Computed values

Q: What does r²SCAN+rVV10 give for YMg3Ni (Cmcm)?
A: The formation energy per atom is -0.2 eV atom⁻¹.

Task: estimate the a calculation of effective masses (r²SCAN on HSE06's structure, without spin-orbit coupling) result for Mg2PN3 (Cmc21).
Answer: conduction-band density of states effective mass 0.40 m₀, density of states effective mass of holes mdh 2.36 m₀, average hole effective mass 1.27 m₀, minimum energy separation to the next conduction band for states near the CBM 0.79 eV, minimum directional electron effective mass 0.38 m₀ and largest principal value of the conduction-band effective mass tensor 0.45 m₀

Q: What does hybrid DFT (HSE06) give for AcTe2S (Cmcm)?
A: The calculated bandgap energy is 0.0 eV.

Q: What does DFT (r2SCAN) give for HfAg (P4/nmm)?
A: The formation energy per atom is -0.1 eV atom⁻¹.

Task: estimate the hybrid DFT (HSE06) result for Ag2NiF4 (Pbam).
Answer: calculated bandgap energy 2.7 eV

Task: estimate the hybrid DFT (HSE06) result for In(SeO3)(OH) (P-1).
Answer: cell volume per atom 13 Å^3/atom

Task: estimate the r²SCAN+rVV10 result for the (110) surface of CdInAlS4 (I-4) (remark: perhaps lowered by a distortion).
Answer: surface energy σ 0.7 J m-2

Q: What does r²SCAN+rVV10 give for perovskite CaTiO3 (Pnma)?
A: The G is 114 GPa and the Young's modulus is 287 GPa.
Experimentally, it has a shear modulus of 106 GPa (ultrasonic interferometry).

Task: estimate the RPBE result for the (111) Ti3Zn3N surface (Fd-3m).
Answer: RPBE ΔE_ads(*O) -3.235 eV

Task: estimate the the study of a defect (r²SCAN+rVV10, against HSE06's band edges) result for substitutional vanadium on the Ge site in PdGeS3 (C2/m).
Answer: defect formation enthalpy at mid-gap EF under the growth conditions most favourable to the defect 0.99 eV

Q: What does r²SCAN+rVV10 give for SbSi3Te6 (P21/m)?
A: The cell volume per atom is 28 Å^3/atom.

Q: What does r²SCAN+rVV10 give for BaSn2Bi (Cm)?
A: The bulk modulus B0 is 34 GPa.